According to MACE-MPA-0 (machine-learned potential), monoclinic ZrSc$_4$N (space group No. 15) has a G$_{VRH}$ of 44.87 GPa, a Hill-averaged Young's modulus of 111.5 GPa, a Poisson's ratio (Voigt–Reuss–Hill average) of 0.243, a v$_L$ (polycrystal) of 5.779 km s⁻¹, a transverse sound velocity v$_t$ of the polycrystalline aggregate of 3.367 km s⁻¹ and an elastic-constant Debye temperature T$_D$ of 410.1 K.

According to DFT-r2SCAN, hexagonal AlMo$_2$TiC$_2$ (space group No. 194) has a lattice parameter a of 2.988 Å, a c lattice constant of 18.73 Å, a density ρ of 6.666 g/cm^3 and a mean NN distance of 2.231 Å. Experimentally, it has a = 2.997, c = 18.661 Å (powder XRD).

According to EAM (force field), tetragonal CuAu$_7$ (space group No. 139) has a bulk modulus B of 164 GPa.

According to PBEsol+DMFT, GaTi$_2$C MAX phase (space group No. 194) (-2.4% uniaxial strain along [0001]) has a maximum dynamically screened moment of a d shell in the paramagnetic state of 0.047 μB, a largest instantaneous d-shell magnetic moment of 1.549 μB and a ratio of the quasiparticle effective mass to the band mass of 1.109.

At the PET-OMat-S (machine-learned potential) level, monoclinic ordered TaRhAs$_{0.75}$P$_{0.25}$ (space group No. 6) (remark: without LO-TO splitting) shows a highest optical phonon frequency at Γ of 377 cm⁻¹.

At the DFT-PBEsol level, tetragonal Zn$_2$RhY$_3$ (space group No. 123) shows a ΔH$_f$ of -0.51 eV per atom.

According to AK13, triclinic C$_{17}$H$_{22}$B$_{10}$ (space group No. 2) (at 0.5 GPa) has a computed direct band gap of 2.216 eV.

According to DFT-HSE06, K5AgO2Po (space group P4/mmm) has a lattice parameter a of 5.422 Å, a c lattice constant of 9.455 Å, a density ρ of 3.252 g/cm^3 and a mean NN distance of 2.589 Å.

At the r2SCAN+D3(BJ) level, triclinic C$_{20}$H$_{17}$ClN$_2$O$_4$ (space group No. 1) (remark: doubtful) shows a harmonic average of the effective mass of holes over crystal directions of 6.459 m_e.

According to PET-OMat-S (machine-learned potential), Ni4In3Sn2Sb (space group P3m1) has a ΔH$_f$ of -0.14 eV per atom.

According to r2SCAN+rVV10, trigonal ZrTi$_2$Se$_2$Te$_4$ (space group No. 156) (+1.6% biaxial strain in the (0001) plane) has a volume per atom of 28.4 Å^3/atom.

At the r2SCAN+D3(BJ) level, rhombohedral AsAt$_3$ (space group No. 148) (remark: doubtful) shows an electron effective mass m* of 0.31 m_e.